Calculated properties

OsNaO₃ [#62] was studied in r2SCAN0, where its elastic stiffness constant C33 equals 296 GPa, its elastic stiffness constant C44 equals 82.6 GPa and its elastic stiffness constant C66 equals 88.6 GPa. NiSO4·H2O [C2/c] was studied in vdW-DF-cx, where its elastic stiffness constant C33 equals 100 GPa, its elastic stiffness constant C44 equals 37.8 GPa and its elastic stiffness constant C66 equals 23.3 GPa. cubic perovskite barium tin oxide was studied in rev-vdW-DF2, where its elastic stiffness constant C33 equals 272 GPa, its elastic stiffness constant C44 equals 94.9 GPa and its elastic stiffness constant C66 equals 94.9 GPa. Within optB86b-vdW, zinc-blende GaAs [F-43m] is found to have an elastic stiffness constant C33 of 103 GPa, an elastic stiffness constant C44 of 53.3 GPa and an elastic stiffness constant C66 of 53.3 GPa. Measurements on it find a C44 of 59.44 GPa (single crystal, 300 K). CaPtO3 [Cmcm] was studied in DFT (r2SCAN), where its elastic stiffness constant C33 equals 336 GPa, its elastic stiffness constant C44 equals 71.8 GPa and its elastic stiffness constant C66 equals 93.0 GPa. Within DFT (LDA), neodymium orthophosphate (NdPO₄) [#14] is found to have an elastic stiffness constant C33 of 229 GPa, an elastic stiffness constant C44 of 60.3 GPa and an elastic stiffness constant C66 of 55.6 GPa. CsCl-type CsI [Pm-3m] was studied in optB86b-vdW, where its elastic stiffness constant C33 equals 26.1 GPa, its elastic stiffness constant C44 equals 8.7 GPa and its elastic stiffness constant C66 equals 8.7 GPa. Experiment gives it a C44 of 6.2 GPa (single crystal, 298 K, adiabatic). spinel zinc gallate [#227] was studied in optB88-vdW, where its elastic stiffness constant C33 equals 241 GPa, its elastic stiffness constant C44 equals 109 GPa and its elastic stiffness constant C66 equals 109 GPa. Within vdW-DF3-opt2, cubic strontium germanate is found to have an elastic stiffness constant C33 of 307 GPa, an elastic stiffness constant C44 of 149 GPa and an elastic stiffness constant C66 of 149 GPa. filled skutterudite Os₄CeP₁₂ was studied in PBE0, where its elastic stiffness constant C33 equals 381 GPa, its elastic stiffness constant C44 equals 132 GPa and its elastic stiffness constant C66 equals 132 GPa. Within optB86b-vdW, kagome metal Bi₅Ti₃Cs is found to have an elastic stiffness constant C33 of 26.0 GPa, an elastic stiffness constant C44 of 12.7 GPa and an elastic stiffness constant C66 of 25.4 GPa. Within r2SCAN+rVV10, hcp Sc [P63/mmc] is found to have an elastic stiffness constant C33 of 126 GPa, an elastic stiffness constant C44 of 35.9 GPa and an elastic stiffness constant C66 of 33.2 GPa. Experiment gives it a C33 of 107 GPa (hexagonal, single crystal, 298 K), a C44 of 27.2 GPa (α, close-packed hexagonal, single crystal, 300 K) and a C66 of 26.8 GPa (hcp, single crystal, 298 K).